Measurements on HgIn2Te4 (I-42m) find a band gap of 0.9 eV (defect stannite, single crystal, 300 K, direct, E perpendicular to c, electroreflectance). Calculations on HgIn2Te4 (space group I-42m, tetragonal) (r2SCAN+rVV10 optimized structure) with G0W0 from HSE06 yield a theoretical energy band gap of 1.46 eV.

When GaCl3 (C2/m) is measured, the formation enthalpy is -525 kJ/mol (298 K, thermochemical tables). Calculations on GaCl3 (space group C2/m) with HSE06 yield a formation enthalpy of -1.24 eV/atom.

Calculations on double perovskite Ca3WO6 with r²SCAN0 yield a theoretical minimum direct band gap of 6.07 eV.

In experiments on Fe2MnSi (Fm-3m), the ordered moment is 2.3 μB (L2_1 full Heusler, for Mn, neutron diffraction). With B3LYP, we obtain for full-Heusler Fe2MnSi a m_spin(Fe) of 2.59 μB and a m_spin(Mn) of 3.71 μB.

When CsF (Fm-3m) is measured, the shear modulus is 9.61 GPa (NaCl structure, polycrystal, 298 K, Voigt-Reuss-Hill average of single-crystal constants, from single-crystal elastic constants), the Young's modulus is 25.41 GPa (NaCl structure, polycrystal, 298 K, Voigt-Reuss-Hill average of single-crystal constants, from single-crystal elastic constants), the Poisson's ratio is 0.318 (Voigt-Reuss-Hill average of Haussühl's measured elastic constants), the C11 is 44.06 GPa (NaCl structure) and the C12 is 13.8 GPa (NaCl structure, single crystal, 298 K, adiabatic, ultrasonic). With optB86b-vdW, we obtain for rock-salt CsF (space group Fm-3m) an aggregate shear modulus of 10.9 GPa, a Young's modulus (isotropic average) of 28.7 GPa, a Poisson's ratio of a randomly oriented polycrystal of 0.320, an elastic stiffness c11 of 53.9 GPa, an elastic stiffness c12 of 12.9 GPa and an elastic stiffness c13 of 12.9 GPa.

In experiments on LiB3O5 (Pna21), a = 8.444, b = 7.377, c = 5.189 Å (173 K, diffraction, on the paper's own axes). Calculations on LBO (LiB3O5) (space group Pna21) with HSE06+D3 yield an a of 8.310 Å, a b of 7.295 Å and a c lattice constant of 5.180 Å.

With HSE06+D3, we obtain for spinel MnFe2O4 (space group Fd-3m) (remark: D3 may have made this false) a theoretical minimum direct band gap of 1.56 eV.

Calculations on BaSn2S5 (space group Pccn, orthorhombic) (r2SCAN+rVV10 optimized structure) with LC-ωPBE yield a theoretical minimum direct band gap of 7.35 eV.